Crystal & Space group & System & Theory & Remark & Theoretical minimum direct band gap [eV] & expt. \\
\hline
ordered Zr$_{0.5}$Hf$_{0.5}$O$_{2}$ & P$\bar{4}$m2 & - & PBE0 & - & 6.845 & - \\
CdSc$_{2}$Te$_{4}$ & I$\bar{4}$ & -4.5% [001] uniaxial strain, lateral dimensions fixed & DFT-PBE & - & 1.786 & - \\
Ge4SeTe3 & C2/m & at 2 GPa & HSE06@PBE & - & 0.415 & - \\
GeS$_{2}$ & P6$_{2}$22 & - & HSE03 & - & 1.788 & - \\
AgAl$_{2}$CuSe$_{4}$ & I$\bar{4}$ & under biaxial strain of +2% in the (001) plane & PBE0 & - & 2.804 & - \\
Ba$_{2}$O$_{6}$SnTi & P4/mmm & under biaxial strain of +1.5% in the (110) plane & DFT-PBEsol & - & 2.694 & - \\
Ga$_{2}$O$_{3}$ & P$\bar{3}$m1 & - & GW (G0W0@PBE) & - & 3.923 & Ga2O3 (β, C2/m): smallest direct gap = 4.9 eV (ARPES) \\
Si3Ge3N8 & Pm & +0.75% biaxial strain in the (010) plane & HSE06@PBE & - & 4.564 & - \\
ordered Sn$_{0.5}$Si$_{0.5}$O$_{2}$ & P$\bar{3}$m1 & - & HSE06@PBE & - & 3.501 & - \\
K5AuPAs & P6_3mc & - & HSE06@PBE & - & 1.357 & - \\
CdInS$_{4}$Sb & I$\bar{4}$ & same cell size and shape as CdSbGaS$_{4}$ & revPBE & - & 1.269 & - \\
wurtzite FLi & - & under biaxial strain of -1% in the (11$\bar{2}$0) plane & PBE0@PBE & - & 10.67 & unstrained FLi (NaCl structure, Fm-3m): band gap = 13.6 eV \\
BiSbSe$_{2}$Te & - & two-dimensional structure & hybrid DFT (HSE06) & - & 1.591 & - \\
gamma-GaSe & R3m & under biaxial strain of +1% in the (0001) plane & DFT (LDA) & - & 0.523 & unstrained GaSe (R3m): band gap = 2.0 eV \\
SnO & - & sheet, +1.6% biaxial strain in its plane & HSE06@PBE & - & 3.782 & - \\
CaGa$_{3}$Ge$_{3}$H$_{3}$Sr$_{2}$ & R3 & - & HSE03 & - & 1.327 & - \\
ordered AlP$_{0.5}$As$_{0.25}$Sb$_{0.25}$ & Pmm2 & at 6 gigapascals & HSE06@PBE & - & 1.198 & - \\
KMgScH6 & P-6m2 & - & rSCAN & - & 1.638 & - \\
sulvanite-type Cu3TaSe4 & P-43m & - & hybrid DFT (HSE06) & - & 2.850 & - \\
BiSb3Se2Te4 & Cm & - & hybrid DFT (HSE06) & doubtful: the gap is so narrow that the bands may be crossed or inverted & 0.128 & - \\
NaLaTi2O6 & P4/mmm & +1% biaxial strain in the (110) plane & RPBE & - & 2.158 & - \\
BN & P$\bar{6}$m2 & at 1 gigapascals & HSE06@PBE & - & 5.759 & BN (hexagonal (layered), P63/mmc): smallest direct gap = 6.42 eV (film, 300 K, photocurrent excitation spectroscopy) \\
GeSi2N4 & Pm & +3% uniaxial strain along [010], other dimensions held & DFT (r2SCAN) & - & 4.052 & - \\
Pb$_{2}$S$_{3}$Zn & P$\bar{3}$m1 & - & hybrid DFT (HSE06) & - & 1.049 & - \\
rock-salt CaTe & Fm$\bar{3}$m & - & HSE06@PBE & - & 3.566 & - \\
AlH$_{4}$Tl & I4/mcm & - & r2SCAN0 & - & 1.538 & - \\
CuAu-ordered GaAs$_{0.5}$Sb$_{0.5}$ & P$\bar{4}$m2 & under biaxial strain of +2.4% in the (001) plane & PBE0 & doubtful: the run may have ended in a false, metastable or unconverged electronic or spin state & 0.346 & unstrained GaAs0.5Sb0.5 (alloy, F-43m): band gap = 0.81 eV \\
AgF$_{3}$Li$_{2}$ & Immm & at 4.5 gigapascals & PBE+D3(BJ) & - & 2.575 & - \\
CCsN & Amm2 & - & DFT-PBEsol & - & 5.034 & - \\
rock-salt LiBr & Fm-3m & at 3 GPa & DFT-PBE & - & 5.455 & LiBr (Fm-3m) at ambient pressure: optical gap = 7.2 eV (lowest absorption peak) \\
FeGa$_{3}$ & P4$_{2}$/mnm & under biaxial strain of -1.5% in the (001) plane & DFT-PBE & - & 0.594 & - \\
ordered Ga$_{0.75}$Al$_{0.25}$As & P3m1 & under biaxial strain of +1.5% in the (0001) plane & PBE0@PBE & - & 1.860 & Ga0.75Al0.25As (alloy, F-43m): band gap = 1.81 eV (film, 300 K, direct, reflectivity) \\